orthorhombic SnBa₂Ge (space group Amm2, #38), +0.75% biaxial strain in the (001) plane; DFT (r2SCAN); lowest optical phonon at the zone centre (negative if imaginary): 65.22 cm⁻¹
trigonal WNb₅C₃ (space group P3m1, #156); DFT-PBEsol; bulk modulus: 249 GPa
cubic MoWHfTa (space group F4̄3m, #216); PET-OMat-S (machine-learned potential) (remark: without LO-TO splitting); highest zone-center phonon: 185 cm⁻¹
rhombohedral Ga₂Al₃As₄Bi (space group R3m, #160); HISS; computed smallest direct gap: 0.416 eV
rhombohedral Y₂Se₃ (space group R3̄c, #167); SOGGA; static dielectric constant: 17.6
B2 PdAl (space group Pm-3m); DFT-PBEsol; volume: 14.1 Å³ per atom
monoclinic HgCd₃S₃Te (space group Cm, #8); DFT (LDA); volume: 25.6 Å³ per atom
trigonal Al₂Ir₂Ge (space group P3̄m1, #164); DFT-PBEsol; bulk modulus: 194 GPa
BaSi2 (space group P6/mmm), -1% uniaxial strain along [11-20]; DFT (r2SCAN); lattice constant a: 4.133 Å; lattice constant c: 5.118 Å; density: 4.282 g/cm³; mean distance to the nearest neighbour: 2.743 Å; shortest distance from Si to its first shell of neighbours: 2.374 Å; longest distance from Si to its first shell of neighbours: 2.378 Å; vs expt.: unstrained BaSi2 (P6/mmm): a = 4.39, c = 4.83 Å (diffraction); unstrained BaSi2 (orthorhombic BaSi2 type, Pnma): density 3.68 g/cm³
orthorhombic Pt₈CuCo (space group Cmmm, #65); HSEsol; computed band gap: 0.00 eV
Sr2Nb2O7 (space group Cmc21); BEEF-vdW (remark: doubtful: it includes the strain energy of another functional's geometry); formation energy: -3.02 eV per atom
monoclinic HgPSeS₂ (space group C2/m, #12); HSE06+D3; volume: 24.3 Å³ per atom
hexagonal ZnNb₄SiC₂ (space group P6̄m2, #187), on the lattice of Nb4ZnAlC2; rev-vdW-DF2; computed band gap: 0.00 eV
trigonal BiPbPtO₆ (space group P312, #149), +2.4% biaxial strain in the (0001) plane; DFT (r2SCAN) (remark: without LO-TO splitting); highest zone-center phonon: 554 cm⁻¹
orthorhombic MgCa₂Te₂S (space group Immm, #71); DFT-PBEsol; highest zone-centre vibration of the computed cell: 267.6 cm⁻¹
triclinic ScO₂ (space group P1̄, #2), +1% uniaxial strain along [001]; DFT-PBEsol; volume: 10.8 Å³ per atom
trigonal Mg₅CaAs₄ (space group P3̄m1, #164), -4.5% biaxial strain in the (10-10) plane; DFT (LDA); energy relative to the unstrained cell: 30.99 meV/atom; mean in-plane stress, positive in tension: -5.472 GPa
trigonal ZnBaO₂ (space group P3₁21, #152), -3% uniaxial strain along [1-100], other dimensions held; hybrid DFT (HSE06); computed band gap: 4.04 eV
orthorhombic La₂MgO₄ (space group Cmce, #64); hybrid DFT (HSE06); volume: 13.7 Å³ per atom
Ta3Cr (space group P4/mmm), +1% biaxial strain in the (100) plane; hybrid DFT (HSE06); density of states within about 0.2 eV of the Fermi level: 0.853 states/eV per atom; mean Fermi velocity: 4.812 10⁵ m/s; energy relative to the unstrained cell: 3.449 meV/atom; mean in-plane stress, positive in tension: 3.352 GPa
Co2NiSi3P6 (space group C2), -1.2% biaxial strain in the (010) plane; hybrid DFT (HSE06) (remark: doubtful); computed smallest direct gap: 0.601 eV
trigonal Mg₂SrH₆ (space group P3̄1m, #162), -2.25% biaxial strain in the (11-20) plane; HISS; volume: 12.6 Å³ per atom
wurtzite CdO (space group P6₃mc, #186); DFT (LDA) (remark: without LO-TO splitting); highest zone-center phonon: 445 cm⁻¹; vs expt.: CdO (rocksalt, Fm-3m): highest zone-centre phonon 262 cm⁻¹ (infrared measurements)
orthorhombic KCO₂H (space group Cmcm, #63); DFT-PBEsol; computed smallest direct gap: 4.186 eV
GeSi7 (space group Pmm2); hybrid DFT (HSE06); computed smallest direct gap: 1.286 eV
tetragonal CaCsBN₂ (space group I4̄m2, #119); EV93 (remark: doubtful); mean electronic relative permittivity: 3.381; long-wavelength refractive index (mean over directions): 1.839
cubic PdFe₃O (space group Pm3̄m, #221); SCAN; density of states within about 0.2 eV of the Fermi level: 0.777 states/eV per atom; spin polarisation near the Fermi level: -67.18 %; largest spin moment on one atom: 2.881 μB
hexagonal Cu₂Eu₂SiGe (space group P6̄m2, #187), on the lattice of Ca2Cu2SiGe; SevenNet-0 (machine-learned potential); lowest optical phonon at the zone centre (negative if imaginary): 65.28 cm⁻¹
triclinic AlGaZnSO₃ (space group P1, #1); MS-PBEl (remark: doubtful); hole mass (harmonic mean over directions): 1.838 m_e
monoclinic Hg₃MgS₂Te₂ (space group Pm, #6); MN15; computed band gap: 1.47 eV
monoclinic YHOSe (space group P2₁/m, #11); DFT (r2SCAN); formation energy: -2.20 eV per atom
cubic AlWTaTi (space group F4̄3m, #216); hybrid DFT (HSE06); shear modulus (Hill average): 79.05 GPa; Young's modulus (Hill average): 208.9 GPa; elastic constant C11: 257.2 GPa; elastic constant C12: 163.7 GPa; elastic constant C44: 112.4 GPa; Poisson's ratio (Hill average): 0.321